Crystal	Symmetry	Case	expt.	Theory	Remark	Result
YNb$_{3}$N$_{6}$	C2	-	-	DFT-r2SCAN	-	calculated band gap 1.22 eV
4H polytype of SiC containing 10^16.2 In dopant atoms/cm³ after 1400 °C growth in a 10^−4 bar hydrogen ambient with anion share 0.9 followed by annealing at 1250 °C	-	-	-	VASP (PBEsol)	hydrogen from H2 or its compound with the anion, whichever gives it the lower chemical potential	log10 of the holes per cm³ 15.45; acceptor level 0.274 eV; log10 of the solubility per cm³ 12.29; supersaturation 1.30 eV
Sc2Ni2PbBi	P-4m2	-	-	DFT-r2SCAN	-	magnetic moment 0.00 μB per atom
Al$_{5}$Ga$_{31}$N$_{36}$:Mg	-	-	-	HSE06 multiphonon capture (equal parabolas, linear coupling) plus radiative capture	-	log10 of the hole capture coefficient -4.09 cm³/s
PdCu$_{4}$	P4$_{2}$/m	-	-	DFT-PBE	-	calculated band gap 0.00 eV
550 °C-annealed WS$_{2}$ with a WSe$_{2}$ content of 10% and niobium doping of 10^20.56 cm⁻³ (growth conditions: 1100 °C, anion share 0.77, 10^−4 bar hydrogen)	-	-	-	HSE06 defect energies in mass action	hydrogen from H2 or its compound with the anion, whichever gives it the lower chemical potential; in holes, at the solubility limit	log10 of the doping limit per cm³ 20.68
P-doped ZnTe (10^19.8 cm⁻³) grown at 1000 °C with an anion share of 0.3	-	-	-	HSE (33% exact exchange) with Kumagai-Oba correction	-	acceptor level 0.0447 eV
Pa$_{2}$Ni$_{6}$Ru$_{2}$P	Amm2	-	-	DFT-r2SCAN	-	volume 14.2 Å³ per atom
Pb$_{5}$Mg$_{2}$O$_{12}$	C2/m	-	-	DFT-HSE06	-	calculated least direct gap 1.91 eV
HfBrCl	P-3m1	-	-	DFT-r2SCAN	-	electronic permittivity by r2SCAN 8.76
Rb$_{3}$BiZrO$_{6}$	C2	-	-	r2SCAN+rVV10	-	volume 18.4 Å³ per atom
MoAlSi	P3212	interstitial H	-	DFT-r2SCAN	-	binding energy of one added H atom -0.26 eV; volume that one added H atom takes up 2.5 Å³; change of the cell's net moment with one H atom added 0.00 μB
MgHgP2O7	C2	-	-	DFT-r2SCAN	-	calculated band gap 2.88 eV
BiCd2O2(PO4)	Cmc21	-	-	r2SCAN+U, scaled to measurement	-	energy of Mn²⁺'s emission from r2SCAN+U 1.89 eV
Ta4NbC5	R-3m	interstitial H	-	DFT-r2SCAN	-	binding energy of one added H atom -1.78 eV; volume that one added H atom takes up 3.6 Å³; change of the cell's net moment with one H atom added 0.00 μB
chalcopyrite ZnSnP$_{2}$	I$\bar{4}$2d	-	formation enthalpy = -86.6 kJ/mol	r2SCAN+rVV10	-	formation energy -0.26 eV per atom
LiBaPdGe	P2$_{1}$/m	(100) slab	-	DFT-PBE	-	work function 2.55 eV
KRh$_{2}$Sb$_{2}$	I4/mmm	-	-	r2SCAN+rVV10	-	volume 24.6 Å³ per atom
LaRh3B	Pm-3m	-	-	r2SCAN+rVV10	-	density 9.96 g/cm³; energy above competing phases -41 meV/atom; cohesive energy 6.33 eV/atom; states at Fermi level 0.59 per eV per atom
Ge$_{2}$OS	P2$_{1}$	(001) slab	-	band alignment in G0W0 (on r2SCAN's bands)	-	ionisation energy by G0W0 5.84 eV; electron affinity by G0W0 at the most stable face 3.26 eV
CrB-type HfPt	-	-	HfPt (Pm-3m): volume = 16.85 Å³/atom (diffraction)	DFT-PBE	-	volume 19.0 Å³ per atom
4H-SiC:Al ([Al] = 10^17 cm⁻³, growth temperature 1425 °C, anion share 0.8)	-	-	-	VASP (PBEsol with hybrid band edges)	-	log10 of the holes per cm³ 15.26; log10 of the solubility per cm³ 19.04; supersaturation -1.26 eV
SrIr3B2	P6/mmm	(10-11) surface	-	DFT-r2SCAN	-	surface energy 1.79 J/m²
tetragonal YOF	P4/nmm	-	-	DFT-r2SCAN	-	magnetic moment 0.00 μB per atom